1. Ti2W in I4/mmm, no. 139: DFT-r2SCAN volume 17 Å³ per atom
2. NaCu3SSe in P3m1: PET-OMAD-S (machine-learned potential) volume 21 Å³ per atom
3. Zn6S5O in Pm, no. 6: r2SCAN50+SOC volume 18 Å³ per atom
4. W4Mo3 in R3m, no. 160: SOGGA11 volume 16 Å³ per atom
5. LaW2Si2C in P4/mmm: DFT-PBEsol volume 16 Å³ per atom
6. W6MoRh in Cmmm, no. 65: PET-MAD-S 1.6 (machine-learned potential) volume 16 Å³ per atom
7. ScIn2AlN4 in R-3m, no. 166, (0001)-plane biaxial strain: +1.2%: PET-OMat-S (machine-learned potential) volume 12 Å³ per atom
8. Cs2AgRhH6 in P-3m1, no. 164: PET-OMAD-S (machine-learned potential) volume 17 Å³ per atom
9. Zr6CO5 in P4/mmm, no. 123: DFT-PBEsol volume 13 Å³ per atom
10. Ti3AlCo4 in Im-3m: DFT-r2SCAN volume 13 Å³ per atom
11. MgNb2Rh3 in P4/mmm: DFT-HSE06 volume 15 Å³ per atom
12. RuPt2AgAl2 in P-4m2: DFT-r2SCAN volume 17 Å³ per atom
13. Ba3SrTaNbO9 in P3m1, no. 156: BEEF-vdW volume 16 Å³ per atom
14. NaAuHPS4 in P1, no. 1: optPBE-vdW volume 23 Å³ per atom
15. SrZnO2 in Pnma: PET-OMAD-S (machine-learned potential) volume 14 Å³ per atom; vs experiment: volume 13.90 Å³/atom (diffraction)
16. TaNb3AsP3 in Cm, no. 8: DFT-r2SCAN volume 16 Å³ per atom
17. Si2CN4 in Aea2, no. 41, uniaxial strain ε = -1.2% along [100]: PET-MAD-S 1.6 (machine-learned potential) volume 13 Å³ per atom
18. AgAlSe2 in P3m1: HSE03 volume 21 Å³ per atom; vs experiment: AgAlSe2 (I-42d): volume 23.83 Å³/atom (diffraction)
19. Nb2ZnC in P63/mmc, no. 194, (10-10)-plane biaxial strain: +1%: DFT-HSE06 volume 15 Å³ per atom
20. TaSbO5 in P4/n, no. 85: DFT-HSE06 volume 14 Å³ per atom
21. FrAu3S2 in P-3m1, no. 164: r2SCAN+SOC volume 31 Å³ per atom
22. Hf2SnSb3 in P-4m2, no. 115: PET-OMat-S (machine-learned potential) volume 24 Å³ per atom
23. AuIn in I41/amd, no. 141: DFT-HSE06 volume 20 Å³ per atom
24. ZnIn2Se4 in Fd-3m, no. 227: DFT-PBEsol volume 25 Å³ per atom; vs experiment: ZnIn2Se4 (I-4): volume 26.60 Å³/atom (diffraction)
25. TiAgZn2 in Fm-3m, no. 225: DFT-HSE06 volume 15 Å³ per atom
26. Na2ThAs2 in P-3m1, no. 164, (11-20)-plane biaxial strain: +1.2%: DFT-HSE06 volume 27 Å³ per atom
27. TiSiO4 in F-43m, +1.5% biaxial strain in the (001) plane: DFT-r2SCAN volume 21 Å³ per atom
28. TaNb5AsBi5 in Imm2, no. 44: DFT-PBEsol volume 22 Å³ per atom
29. TiClI3 in P63mc, at 6 GPa: rVV10 volume 31 Å³ per atom
30. Sn7S2Se2Te3 in C2/m, no. 12: PET-OMAD-S (machine-learned potential) volume 27 Å³ per atom
31. Zr3RhSi3Ge2 in P-62m: DFT-PBEsol volume 16 Å³ per atom
32. rock-salt TaC in Fm-3m: DFT (LDA) volume 11 Å³ per atom; vs experiment: volume 11.04 Å³/atom (diffraction)